Computed values

| Compound | Space group | System | Method | Remark | Magnetic moment per atom [μB per atom] | observed |
|---|---|---|---|---|---|---|
| Co3AuN | No. 221 | - | LDA | - | 0.8 | - |
| Cr4Fe8Al3Ga | No. 215 | - | r²SCAN | - | 1.9 | - |
| Mg4NiRhCo2Sb4 | No. 23 | - | GGA-PBEsol | - | 0.1 | - |
| U2Pd2In | P4/mbm | - | GGA-PBEsol | - | 0.8 | - |
| V2CoNiSi2 | R-3m | (11-20) surface, 7.6 Å film | GGA-PBEsol | - | 0.4 | - |
| Mn2VGeN | No. 140 | - | r²SCAN | doubtful | 1.1 | - |
| FeCo8(100) slab | No. 139 | 3.7 Å thick layer | GGA-PBEsol | - | 1.9 | - |
| Sr2FeO3Br | P4/nmm | sheet, 2 layers | LDA | - | 0.6 | - |
| RuCoGa2(110) slab | No. 225 | 6.2 Å thick layer | GGA-PBEsol | doubtful | 0.2 | - |
| L12 CoPt3 | - | - | r²SCAN | - | 0.8 | saturation moment per atom = 0.7 μB |
| Mn2NiO8 | No. 147 | - | rVV10 | - | 0.2 | - |
| SrCoSeO6 | No. 149 | - | r²SCAN+rVV10 | - | 0.1 | - |
| RhNi4Cu4(001) slab | No. 139 | 5.3 Å thick layer | WC | - | 0.4 | - |
| Co2Pt2Ni3 | No. 12 | - | r²SCAN | - | 1.0 | - |
| HfTaNb2Ni4Si8 | No. 107 | - | r²SCAN | - | 0.1 | - |
| Co2B | No. 139 | - | HISS | - | 1.4 | Co2B (I4/mcm): net moment = 0.54 μB/atom (at a low temperature, by magnetometry, on a single crystal) |
| CaFePN(100) slab | No. 129 | 5.4 Å thick layer | HSE | - | 0.5 | - |
| PuRu | Pm-3m | - | r²SCAN | doubtful | 2.1 | - |
| Ba3Hf2MnO9 | No. 164 | - | LDA+U | - | 0.2 | - |
| Fe13InGa2 | No. 38 | - | BEEF-vdW | - | 1.9 | - |
| K2NaCrF6(110) slab | No. 225 | 5.8 Å thick layer | r²SCAN | - | 0.3 | - |
| Fe4CoNi2 | No. 42 | - | GGA-PBEsol | - | 1.8 | - |
| FeIr2Ni8 | C2/m | (110) surface, 6.8 Å film | HISS | doubtful: the run may have ended in a false, metastable or unconverged electronic or spin state | 1.2 | - |
| U2RuC2(001) slab | No. 139 | 18.5 Å thick layer | PBEsol+SOC | - | 0.2 | - |
| CoPtPdNi(100) slab | No. 119 | 3.8 Å thick layer | SOGGA | - | 0.9 | - |
| Sc2FeIn | P4/mmm | (110) surface, 6.7 Å film | GGA-PBEsol | - | 0.2 | - |
| Ru4Ir4Co | - | slab model of the (100) surface, thickness ≈ 8 Å, indices referred to the ordered cell | HSE | - | 0.4 | - |
| Sn2NiF6(10-10) slab | No. 147 | 10.1 Å thick layer | HSE | - | 0.2 | - |
| BaMnPtO6 | No. 149 | - | HISS | - | 0.1 | - |
| FeCoNi2(11-20) slab | No. 164 | 6.2 Å thick layer | r²SCAN | - | 1.6 | - |
| AuCoO2 | R-3m | (11-20) surface, 7.2 Å film | HISS | - | 0.4 | - |
| quaternary Heusler CrFeCoGe | - | - | GGA-PBEsol | - | 0.8 | saturation moment per atom = 0.75 μB (polycrystal, 5 K, M(H) in a PPMS) |